Simulation summary

Formula, Symmetry, Case, Method, Remark, Result, observed
FeIr3Ga2, "P4/mmm, #123", -, LDA, -, density of states within about 0.2 eV of the Fermi level 0.504 states/eV per atom; spin polarisation near the Fermi level -47.90 %; largest spin moment on one atom 3.022 μB, -
MnFe8Ru3Pd4, "P4mm, #99", -, PBEsol, doubtful, volume 12 Å³/atom, -
hexagonal barium difluoride, -, pressure: 12 GPa, r²SCAN, -, volume 15 Å³/atom, BaF2 (Fm-3m) at ambient pressure: volume 19.86 Å³/atom (diffraction)
α′-CoFe, -, uniaxial [001] strain of +1.6%, EAM (force field), -, volume 11 Å³/atom, unstrained CoFe (Pm-3m): volume 11.66 Å³/atom (diffraction)
Nb2VMn3, "P63/mmc, #194", moments aligned in the same direction, r²SCAN, -, density of states within about 0.4 eV of the Fermi level 0.875 states/eV per atom; spin polarisation near the Fermi level 24.58 %, -
Cu2NiAl3, "P4/mmm, #123", -, optPBE-vdW, -, density of states within about 0.2 eV of the Fermi level 0.226 states/eV per atom; shear modulus (Hill average) 34.99 GPa; Young's modulus (Hill average) 95.84 GPa; elastic constant C11 146.3 GPa; elastic constant C12 95.62 GPa; elastic constant C13 126.1 GPa, -
Sr4Zn, "I4/mmm, #139", biaxially strained by -1.2% in the (100) plane, r²SCAN, -, volume 44 Å³/atom, -
Zr3Ta4C7, "R3m, #160", biaxially strained by -1.5% in the (0001) plane, PBEsol, -, "density of states within about 0.4 eV of the Fermi level 0.272 states/eV per atom; energy relative to the unstrained cell 9.991 meV/atom; mean in-plane stress, positive in tension -9.325 GPa", -
Fe6PtPdNi2, P4mm, -, PBEsol, -, volume 12 Å³/atom, -
C14H12N2O4, P-1, -, sX-LDA, doubtful, hole mass (harmonic mean over directions) 3.676 m_e, -
Nb3WAl2B2, "P3m1, #156", -, PET-OMat-S (machine-learned potential), -, elastic constant C44 124.7 GPa; Poisson's ratio (Hill average) 0.247; longitudinal speed of sound in a polycrystal 6.202 km/s; transverse speed of sound in a polycrystal 3.593 km/s; elastic Debye temperature 481.2 K, -
CuVF6, "R-3, #148", -, WC, -, volume 12 Å³/atom, -
gamma-Ba4Ta2O9, "P63/m, #176", uniaxial [1-100] strain of -1.2%, PBEsol, -, "energy relative to the unstrained cell 0.753 meV/atom; uniaxial stress, positive in tension -1.158 GPa", -
InAl2Ga2Sb5, "Cm, #8", Cm ordering, PBEsol, -, formation energy -0.1 eV/atom, -
Ta6NiAl, Pm-3, -, PBEsol, -, density of states within about 0.2 eV of the Fermi level 1.350 states/eV per atom; shear modulus (Hill average) 88.43 GPa; Young's modulus (Hill average) 231.5 GPa; elastic constant C11 380.3 GPa; elastic constant C12 113.2 GPa; elastic constant C44 66.71 GPa, -
VZrInAl, P4mm, -, MVS, -, density of states within about 0.2 eV of the Fermi level 0.673 states/eV per atom, -
Sr4MgZn3, "I4/mmm, #139", -, PBEsol, -, volume 30 Å³/atom, -
PbNbNO2, "P4/mmm, #123", -, r²SCAN, -, lattice constant a 4.025 Å; lattice constant c 4.131 Å; density 8.588 g/cm³; mean distance to the nearest neighbour 2.190 Å; shortest distance from N to its first shell of neighbours 2.066 Å; longest distance from N to its first shell of neighbours 2.066 Å, -
Ni3Cu3Ga2, Pmmm, -1.5% biaxial strain in the (010) plane, HSE06, -, density of states within about 0.2 eV of the Fermi level 0.187 states/eV per atom, -
CsRbAu6Se4, "Cm, #8", -, MS0, doubtful: it includes the strain energy of another functional's geometry, formation energy -0.3 eV/atom, -
MnFeCo3Ni3, "C2/m, #12", keeping the MnFePd3Ni3 lattice, SevenNet-0 (machine-learned potential), -, shear modulus (Hill average) 26.34 GPa; Young's modulus (Hill average) 72.60 GPa; Poisson's ratio (Hill average) 0.378; longitudinal speed of sound in a polycrystal 4.265 km/s; transverse speed of sound in a polycrystal 1.887 km/s; elastic Debye temperature 269.6 K, -
MnFe3PtNi, "Pmm2, #25", pressure: 2.5 GPa, HSE12, -, density of states within about 0.2 eV of the Fermi level 0.215 states/eV per atom; spin polarisation near the Fermi level -17.09 %; largest spin moment on one atom 3.756 μB, -
cubic SrSnO3, Pm-3m, -, AM05, -, mean electron effective mass 0.20 m_e, -
V2Rh2In, I4/mmm, -, r²SCAN, -, density of states within about 0.2 eV of the Fermi level 0.700 states/eV per atom, -
Mn2Co4SiGe, "P4/mmm, #123", biaxially strained by +2% in the (001) plane, r²SCAN, -, volume 11 Å³/atom, -
K2CdSiTe4, "I-42m, #121", biaxially strained by +3% in the (110) plane, PET-MAD-S 1.6 (machine-learned potential), -, "energy relative to the unstrained cell 8.315 meV/atom; mean in-plane stress, positive in tension 1.242 GPa", -
Co2S3, R-3c, -, r²SCAN, -, density of states within about 0.2 eV of the Fermi level 0.174 states/eV per atom, -
In2Ga3As2P3, "Imm2, #44", -, r²SCAN, -, volume 23 Å³/atom, -
H4MnP3NS6, "R3, #146", -, PBEsol, -, formation energy -0.3 eV/atom, -
CoNi7B4, Amm2, -, SevenNet-0 (machine-learned potential), -, lowest optical phonon at the zone centre (negative if imaginary) 85.20 cm⁻¹, -
Sr3Ga2As4, C2/c, +0.8% biaxial strain in the (100) plane, PBEsol, -, volume 27 Å³/atom, -
Ga3AlAs3Sb, "R3m, #160", biaxially strained by -1.2% in the (0001) plane, r²SCAN, -, "energy relative to the unstrained cell 3.601 meV/atom; mean in-plane stress, positive in tension -1.967 GPa", -